{"formula": "hafnium triselenide", "sg": "P2_1/m", "measured": "band gap = 1.02 eV", "xc": "HSE06+D3(BJ)", "computed widest gap near the Fermi level [eV]": 0.986, "computed gap between filled and empty levels [eV]": 0.986}
{"formula": "m-gallium(II) telluride", "measured": "band gap = 1.7 eV (monoclinic)", "xc": "DFT-LDA", "computed smallest direct gap [eV]": 0.868}
{"formula": "Ga3AlN3P", "sg": "Pm", "case": "As_N defect (site 1 of 3), 1 out of 12", "xc": "DFT (PBEsol)", "substitution energy [eV]": 2.18}
{"formula": "scandium nickel arsenide (ScNi4As2)", "sg": "P4_2/mnm", "case": "V_As⁰ defect, 28 atoms/cell", "xc": "PBEsol+DMFT", "largest lasting moment of a d shell in the paramagnet [μB]": 0.118, "largest instantaneous moment of a d shell [μB]": 1.011}